DFT results

1. InVO3 (indium vanadium oxide) (#148): PBEsol+U average volume per atom 22.0 Å^3/atom
2. HfVSe4 (hafnium vanadium selenide) (#14): MACE-MPA-0 (machine-learned potential) average volume per atom 22.4 Å^3/atom
3. Ag (#225): MEAM (force field) average volume per atom 16.9 Å^3/atom; vs experiment: volume = 17.05 Å³/atom (293 K, diffraction)
4. Si2GeSn (#8): PET-OMat-S (machine-learned potential) average volume per atom 20.0 Å^3/atom
5. In4P2AsBi (#1): GFN1-xTB (tight binding) average volume per atom 30.3 Å^3/atom
6. Hf2ZrS6 (C2/m): PBE+D3(BJ) average volume per atom 21.6 Å^3/atom
7. VWGe2Si2 (#123): PET-OMAD-S (machine-learned potential) average volume per atom 13.7 Å^3/atom
8. GaSe (gallium selenide) (#194): PW91 average volume per atom 21.4 Å^3/atom; vs experiment: GaSe (P-6m2): volume = 24.14 Å³/atom (diffraction)